Computed values

When Tl₂HSeBr [No. 11] is calculated with r²SCAN, the cell volume per atom is 28.4 Å3/atom. When ordered Sn₀.₅Ge₀.₂₅Si₀.₂₅ [No. 25] (-0.75% biaxial strain in the (001) plane) is calculated with AM05, the cell volume per atom is 27.7 Å3/atom. We ran LDA on RbI [F-43m] and found that its cell volume per atom is 63.4 Å3/atom. In experiments on RbI (Fm-3m), the volume is 49.21 Å³/atom (diffraction). We ran SevenNet-l3i5 (machine-learned potential) on CuPt [No. 166] and found that its cell volume per atom is 13.9 Å3/atom. We ran r²SCAN on CdIn₂Te₂Se₂ [No. 5] and found that its cell volume per atom is 33.0 Å3/atom. We ran PET-MAD-S 1.6 (machine-learned potential) on MgHf2C [P63/mmc] and found that its cell volume per atom is 18.0 Å3/atom. We ran HSE06 on In₃BPSb₃ [No. 160] and found that its cell volume per atom is 28.2 Å3/atom. When RhCoPd2As2 [P-4m2] is calculated with HISS, the cell volume per atom is 14.2 Å3/atom. We ran PET-OMat-S (machine-learned potential) on CsCu₄S₃ [No. 123] and found that its cell volume per atom is 19.1 Å3/atom. When ordered Rb₂S₀.₅Se₀.₅ [No. 123] (-0.5% biaxial strain in the (001) plane) is calculated with PET-MAD-S 1.6+D3(BJ) (machine-learned potential), the cell volume per atom is 39.7 Å3/atom. We ran r²SCAN on ScNiGe [No. 62] and found that its cell volume per atom is 15.4 Å3/atom. When NbMoN [P4/nmm] is calculated with LDA, the cell volume per atom is 12.1 Å3/atom. We ran LDA on RuIr [No. 123] and found that its cell volume per atom is 13.5 Å3/atom. When Zn₂Al [No. 65] is calculated with SCAN+rVV10, the cell volume per atom is 14.7 Å3/atom. We ran r²SCAN on TiW [No. 25] and found that its cell volume per atom is 16.3 Å3/atom. When In3GaAl3P7 [R3m] is calculated with PBEsol, the cell volume per atom is 22.4 Å3/atom. When Cd₄BeTe₅ [No. 44] is calculated with r²SCAN, the cell volume per atom is 32.4 Å3/atom. When NiNb [P21/m] is calculated with BEEF-vdW, the cell volume per atom is 14.5 Å3/atom. We ran r²SCAN on D03-ordered Fe₃Al and found that its cell volume per atom is 12.1 Å3/atom. We ran r²SCAN on Na2CuAs [Cmcm] (+1% uniaxial strain along [001]) and found that its cell volume per atom is 20.8 Å3/atom. We ran MS0 on Ti₆P [No. 162] and found that its cell volume per atom is 17.8 Å3/atom. We ran PBEsol on Zr₂TiRh₃ [No. 123] and found that its cell volume per atom is 16.2 Å3/atom. We ran EAM (force field) on L12 PtPd₃ [No. 221] and found that its cell volume per atom is 14.6 Å3/atom. We ran HSE06 on Ti₆InBi [No. 187] and found that its cell volume per atom is 18.0 Å3/atom.